Computed values

CaLaSi4 in I-4m2; r²SCAN+rVV10; enthalpy of formation: -0.59 eV atom⁻¹
LaAu$_{3}$Al$_{2}$ in P6/mmm; r²SCAN; calculated VBM–CBM gap: 0.00 eV
SrRhIr in Imma; r²SCAN; D$_{calc}$: 11.16 g/cm^3; E$_{coh}$: 5.10 eV atom⁻¹; electronic density of states at the Fermi level N(E$_{F}$): 0.93 per eV per atom
Sc$_{6}$RhTe$_{2}$ in P-62m; r²SCAN+rVV10; volume: 21.8 Å^3/atom; vs experimental value: volume 22.00 Å³/atom (diffraction)
Cs$_{2}$Mg(TeO$_{3}$)$_{2}$ in R-3m; r²SCAN+rVV10; D$_{calc}$: 5.20 g/cm^3; E$_{coh}$: 4.09 eV atom⁻¹
YbCdSn in P-62m; GGA-PBEsol; mean linear thermal expansion coefficient at 300 K (full QHA, PBEsol): 20.0 ppm/K
Li$_{4}$CdN$_{2}$ in Immm; r²SCAN; volume: 14.2 Å^3/atom
ThIrSn in P-62m; phonons alone in r²SCAN, at 300 K; electron MFP at 300 K from r²SCAN: 11.7 nm
Li$_{2}$PtH$_{4}$ in I4/mmm; r²SCAN+rVV10; volume: 9.4 Å^3/atom
antiperovskite La$_{3}$InN in Pm-3m; GGA-PBEsol; ρ$_{ph}$(300 K) along the most conductive axis: 33.31 μΩ·cm; ρ$_{max}$/ρ$_{min}$ over crystal directions: 1.00; electrical resistivity of a square nanowire 8 nm wide at 300 K: 48.7 μΩ·cm
beta-gallium oxyhydroxide; r²SCAN+rVV10; static dielectric constant: 11.7
Cs$_{2}$Pd$_{3}$Te$_{4}$ in Fmmm; r²SCAN+rVV10; net spin moment: 0.00 μ_B/atom